Computed values

| compound | space group | system | measured | functional | remark | result |
|---|---|---|---|---|---|---|
| TaRh3 | P63/mmc, No. 194 | (10-10) slab, 9.5 Å film | - | TM | - | workfunction 4.52 eV |
| YSc2CuAl3Ge2 | Amm2, No. 38 | (010) slab, 5.9 Å film | - | vdW-DF | - | workfunction 3.22 eV |
| Y2Ir3Si5 | C2/c | Pb substituting for Si (site 1 of 3), 1 in 20 | - | DFT-HSE06 | - | density of states N(E) averaged over approximately EF ± 0.4 eV 0.253 states/eV per atom |
| HfSnPtS6 | P312, No. 149 | 2D form, 1 layer | - | optB88-vdW | - | conduction band minimum below the vacuum level 5.06 eV |
| YScIr | Pnma, No. 62 | (001) slab, 17.1 Å film | - | DFT-HSE06 | - | workfunction 2.96 eV |
| BaCrS2 | P4/nmm, No. 129 | (001) slab, 9.0 Å film | - | r²SCAN+rVV10 | - | E_surf 0.50 J m-2 |
| La4Pt2Pd6Al7Ni | P-42m | far pair | - | TM | doubtful: it includes the strain energy of another functional's geometry | pair association energy (negative favors association) -0.099 eV |
| CaAlSi | I41md, No. 109 | (110) slab, 13.4 Å film | - | DFT-r2SCAN | - | workfunction 3.68 eV |
| ScU3Re8 | P3m1, No. 156 | - | - | DFT-PBEsol | - | average volume per atom 17.5 Å^3/atom |
| Pd3Au4Cu | C2/m, No. 12 | - | - | DFT-r2SCAN | - | E_form -0.11 eV atom⁻¹ |
| TiIr2 | Cmmm, No. 65 | - | - | DFT (LDA) | doubtful: it includes the strain energy of another functional's geometry | E_form -0.79 eV atom⁻¹ |
| MoNiAu2 | P4mm, No. 99 | - | - | r²SCAN+SOC | doubtful: the cell's symmetry or starting geometry may have kept it from a lower structure | density of states N(E) averaged over approximately EF ± 0.4 eV 0.667 states/eV per atom |
| Sc4Te4Se | C2/m | (110) surface, 7.5 Å film | - | DFT (LDA) | doubtful: it includes the strain energy of another functional's geometry | E_surf 1.08 J m-2 |
| Ba2In2O5 | C2/m, No. 12 | - | Ba2In2O5 (Ima2): optical gap = 2.94 eV (at an unstated temperature, by diffuse reflectance spectroscopy, on a polycrystal) | MGGAC | - | calculated bandgap 2.66 eV |
| ScInCrF6 | C2, No. 5 | - | - | DFT-PBEsol | - | calculated largest eigenvalue gap in the neighborhood of the Fermi level 1.343 eV; calculated occupied-unoccupied gap 1.343 eV |
| Si4C3Ge | Pmn21, No. 31 | - | - | DFT-PBEsol | - | E_form 0.11 eV atom⁻¹ |
| BaSn2F5I | Pmma, No. 51 | substitutional S on the F site (site 3 of 3), 1 in 20 | - | DFT-r2SCAN | - | substitution energy E_sub 4.90 eV |
| Ti2Rh | I4/mmm, No. 139 | substitutional Ga on the Rh site, 1 in 9 | - | PET-MAD-S 1.6 (machine-learned potential) | - | substitution energy E_sub 1.26 eV |
| In3Te4 | P-43m, No. 215 | - | - | OFR2 | - | density of states N(E) averaged over approximately EF ± 0.4 eV 0.501 states/eV per atom |
| Cs2AgAuCl2Br4 | I4/mmm | (100) surface, 7.5 Å film | - | DFT-HSE06 | - | IP 7.02 eV |
| CaMgSn2O6 | R3 | - | - | DFT-PBEsol | - | E_form -2.22 eV atom⁻¹ |
| NbCrTe5 | P21/m | (001) surface, 20.1 Å film | - | HISS | doubtful: it includes the strain energy of another functional's geometry | E_surf 0.37 J m-2 |
| Mo4WAl | C2/m, No. 12 | - | - | SevenNet-0 (machine-learned potential) | - | polycrystalline shear wave velocity 1.535 km/s; elastic Debye temperature θD 207.0 K |
| Ti2Ni2CuAl5 | P4/mbm, No. 127 | (100) slab, 13.0 Å film | - | DFT-HSE06 | - | workfunction 4.41 eV |